Simulation summary

- tetragonal LaRuGa (space group P4/nmm, No. 129): PET-MAD-S 1.6 (machine-learned potential) elastic constant C44 15.34 GPa, Poisson's ratio (Hill average) 0.245
- rhombohedral TlBiS2 (thallium bismuth disulfide) (space group R-3m, No. 166), external pressure of 6 GPa: DFT-PBEsol elastic constant C44 54.95 GPa, Poisson's ratio (Hill average) 0.320, longitudinal speed of sound in a polycrystal 3.661 km/s, transverse speed of sound in a polycrystal 1.884 km/s, elastic Debye temperature 218.9 K
- Ti2CuAl (space group P4/mmm): PET-OMat-S (machine-learned potential) elastic constant C44 83.19 GPa, Poisson's ratio (Hill average) 0.316, longitudinal speed of sound in a polycrystal 5.956 km/s, transverse speed of sound in a polycrystal 3.091 km/s, elastic Debye temperature 415.2 K
- face-centered cubic gold: vdW-DF2 elastic constant C44 25.59 GPa, Poisson's ratio (Hill average) 0.445, longitudinal speed of sound in a polycrystal 2.827 km/s, transverse speed of sound in a polycrystal 0.890 km/s, elastic Debye temperature 111.4 K [observed: C44 = 40 GPa (single crystal), Poisson's ratio = 0.42 (fcc, as drawn), longitudinal speed of sound = 3100 m/s, transverse speed of sound = 1.2 km/s (approximate), Debye temperature = 165 K (low-temperature value)]
- cubic CaCd (space group Pm-3m, No. 221), at the lattice parameters of SrCd: DFT-PBEsol elastic constant C44 18.88 GPa, Drude plasma energy (mean over directions) 5.815 eV, resistivity times mean free path, ρλ (mean over directions) 11.63 10⁻¹⁶ Ω m², Poisson's ratio (Hill average) 0.156, longitudinal speed of sound in a polycrystal 2.985 km/s, transverse speed of sound in a polycrystal 1.905 km/s
- TaP (space group I41md): DFT-PBEsol elastic constant C44 121.4 GPa, Poisson's ratio (Hill average) 0.261, longitudinal speed of sound in a polycrystal 5.832 km/s, transverse speed of sound in a polycrystal 3.318 km/s, elastic Debye temperature 440.8 K
- defect chalcopyrite HgAl2Se4: PET-OMAD-S (machine-learned potential) elastic constant C44 27.98 GPa, Poisson's ratio (Hill average) 0.268, longitudinal speed of sound in a polycrystal 3.393 km/s, transverse speed of sound in a polycrystal 1.911 km/s, elastic Debye temperature 215.6 K
- B2 cobalt monoaluminide: DFT-PBEsol elastic constant C44 155.1 GPa, Poisson's ratio (Hill average) 0.246, longitudinal speed of sound in a polycrystal 7.481 km/s, transverse speed of sound in a polycrystal 4.343 km/s, elastic Debye temperature 641.0 K [observed: Debye temperature = 630 K (calorimetric, adiabatic low-temperature calorimetry)]
- 2H-copper indium oxide: PET-OMAD-S (machine-learned potential) elastic constant C44 11.60 GPa, Poisson's ratio (Hill average) 0.390, longitudinal speed of sound in a polycrystal 5.219 km/s, transverse speed of sound in a polycrystal 2.219 km/s, elastic Debye temperature 312.4 K
- trigonal SrGaSiH (space group P3m1, No. 156), under biaxial strain of -1% in the (0001) plane: DFT-PBEsol elastic constant C44 44.95 GPa, energy relative to the unstrained cell 2.024 meV/atom, Poisson's ratio (Hill average) 0.190, longitudinal speed of sound in a polycrystal 5.283 km/s, transverse speed of sound in a polycrystal 3.267 km/s, elastic Debye temperature 410.7 K
- WTiN (space group R3m): SevenNet-l3i5 (machine-learned potential) elastic constant C44 37.91 GPa, Poisson's ratio (Hill average) 0.386, longitudinal speed of sound in a polycrystal 5.256 km/s, transverse speed of sound in a polycrystal 2.268 km/s, elastic Debye temperature 333.7 K
- Ca2N (space group R-3m): PET-OMAD-S (machine-learned potential) elastic constant C44 1.85 GPa, Poisson's ratio (Hill average) 0.229
- rock salt lanthanum monosulphide (space group Fm-3m, No. 225): DFT-PBEsol elastic constant C44 23.94 GPa, Drude plasma energy (mean over directions) 5.866 eV, resistivity times mean free path, ρλ (mean over directions) 10.96 10⁻¹⁶ Ω m², Poisson's ratio (Hill average) 0.291, longitudinal speed of sound in a polycrystal 5.062 km/s, transverse speed of sound in a polycrystal 2.749 km/s
- rhombohedral MgCdTe2 (space group R3m, No. 160): PET-OMAD-S (machine-learned potential) elastic constant C44 9.38 GPa, Poisson's ratio (Hill average) 0.367, longitudinal speed of sound in a polycrystal 3.312 km/s, transverse speed of sound in a polycrystal 1.519 km/s, elastic Debye temperature 157.7 K
- tetragonal Na2HgO2 (space group I4/mmm, No. 139): PET-OMAD-S (machine-learned potential) elastic constant C44 20.38 GPa, Poisson's ratio (Hill average) 0.242, longitudinal speed of sound in a polycrystal 3.705 km/s, transverse speed of sound in a polycrystal 2.163 km/s, elastic Debye temperature 286.8 K
- hexagonal TiWAlC (space group P63mc, No. 186): MACE-MPA-0 (machine-learned potential) elastic constant C44 135.0 GPa, Poisson's ratio (Hill average) 0.263, longitudinal speed of sound in a polycrystal 6.662 km/s, transverse speed of sound in a polycrystal 3.779 km/s, elastic Debye temperature 527.0 K
- InB2P2As (space group P3m1): PET-OMat-S (machine-learned potential) elastic constant C44 51.87 GPa, Poisson's ratio (Hill average) 0.271, Vickers hardness (empirical estimate) 7.733 GPa, longitudinal speed of sound in a polycrystal 5.960 km/s, transverse speed of sound in a polycrystal 3.342 km/s, elastic Debye temperature 435.0 K
- hexagonal VGa2 (space group P6/mmm, No. 191): DFT-PBEsol elastic constant C44 90.02 GPa
- tetragonal HgZn2Te3 (space group I-4m2, No. 119): PET-OMat-S (machine-learned potential) elastic constant C44 26.06 GPa, Poisson's ratio (Hill average) 0.296, longitudinal speed of sound in a polycrystal 3.199 km/s, transverse speed of sound in a polycrystal 1.722 km/s, elastic Debye temperature 180.6 K
- BAlP2 (space group P-4m2): PET-OMAD-S (machine-learned potential) elastic constant C44 76.14 GPa, Poisson's ratio (Hill average) 0.269, Vickers hardness (empirical estimate) 9.162 GPa, longitudinal speed of sound in a polycrystal 8.525 km/s, transverse speed of sound in a polycrystal 4.792 km/s, elastic Debye temperature 634.4 K
- scheelite-type BaMoO4 (space group I41/a): PET-OMAD-S (machine-learned potential) elastic constant C44 26.42 GPa, Poisson's ratio (Hill average) 0.323, longitudinal speed of sound in a polycrystal 4.282 km/s, transverse speed of sound in a polycrystal 2.188 km/s, elastic Debye temperature 286.9 K [observed: Debye temperature = 295 K (calorimetric, relaxation calorimetry at very low temperatures)]
- SrCu2Si2 (space group I4/mmm): PET-OMAD-S (machine-learned potential) elastic constant C44 68.17 GPa, Poisson's ratio (Hill average) 0.219, longitudinal speed of sound in a polycrystal 5.557 km/s, transverse speed of sound in a polycrystal 3.333 km/s, elastic Debye temperature 428.3 K
- TiRuAgAl (space group I-4m2): DFT-PBEsol elastic constant C44 68.75 GPa
- hexagonal BaLi5 (space group P6/mmm, No. 191): MACE-MPA-0 (machine-learned potential) elastic constant C44 8.46 GPa, Poisson's ratio (Hill average) 0.248, longitudinal speed of sound in a polycrystal 3.550 km/s, transverse speed of sound in a polycrystal 2.054 km/s, elastic Debye temperature 221.8 K
- HfGeN2 (space group R3m): PET-OMat-S (machine-learned potential) (remark: doubtful: it relaxed to a cell whose proportions differ from the given one's by over 8%) elastic constant C44 86.07 GPa, Poisson's ratio (Hill average) 0.288, longitudinal speed of sound in a polycrystal 5.074 km/s, transverse speed of sound in a polycrystal 2.770 km/s, elastic Debye temperature 387.4 K
- InAl2P2As (space group I-4m2): GFN1-xTB (tight binding) elastic constant C44 37.68 GPa, Poisson's ratio (Hill average) 0.323, Vickers hardness (empirical estimate) 4.166 GPa, longitudinal speed of sound in a polycrystal 5.342 km/s, transverse speed of sound in a polycrystal 2.731 km/s, elastic Debye temperature 320.9 K
- hexagonal CuBr (copper monobromide) (space group P63mc, No. 186): PET-OMAD-S (machine-learned potential) elastic constant C44 8.10 GPa, Poisson's ratio (Hill average) 0.414, longitudinal speed of sound in a polycrystal 3.494 km/s, transverse speed of sound in a polycrystal 1.339 km/s, elastic Debye temperature 161.8 K [observed: CuBr (F-43m): longitudinal speed of sound = 3.33 km/s (single crystal, low temperature, resonant Brillouin scattering), Debye temperature = 207 K (300 K)]
- B2 YMg (space group Pm-3m, No. 221): DFT-PBEsol elastic constant C44 40.18 GPa, Drude plasma energy (mean over directions) 3.777 eV, resistivity times mean free path, ρλ (mean over directions) 11.22 10⁻¹⁶ Ω m², Poisson's ratio (Hill average) 0.287 [observed: C44 = 39 GPa]
- VMoC (space group R3m): DFT-PBEsol elastic constant C44 0.43 GPa
- beta-tin Si (space group I41/amd): PET-OMAD-S (machine-learned potential) elastic constant C44 56.48 GPa, Poisson's ratio (Hill average) 0.318, longitudinal speed of sound in a polycrystal 7.474 km/s, transverse speed of sound in a polycrystal 3.860 km/s, elastic Debye temperature 521.2 K [observed: Si (Fd-3m): longitudinal speed of sound = 8430 m/s, Debye temperature = 647 K (calorimetric, low-temperature limit, T to 0 K); Si (cubic, Fd-3m): transverse speed of sound = 5.3 km/s; Si (diamond, Fd-3m): Poisson's ratio = 0.22 (single crystal)]
- rhombohedral CdBeSSe (space group R3m, No. 160): PET-OMAD-S (machine-learned potential) elastic constant C44 22.95 GPa, Poisson's ratio (Hill average) 0.317, longitudinal speed of sound in a polycrystal 4.625 km/s, transverse speed of sound in a polycrystal 2.395 km/s, elastic Debye temperature 291.0 K
- cubic Pd (palladium) (space group Fm-3m, No. 225): DFT-PBE elastic constant C44 61.87 GPa, Poisson's ratio (Hill average) 0.385, longitudinal speed of sound in a polycrystal 4.408 km/s, transverse speed of sound in a polycrystal 1.908 km/s, elastic Debye temperature 258.5 K [observed: C44 = 72 GPa (single crystal), Poisson's ratio = 0.39 (fcc), longitudinal speed of sound = 4.68 km/s, transverse speed of sound = 1.958 km/s (298 K, quasi-isotropic), Debye temperature = 267 K]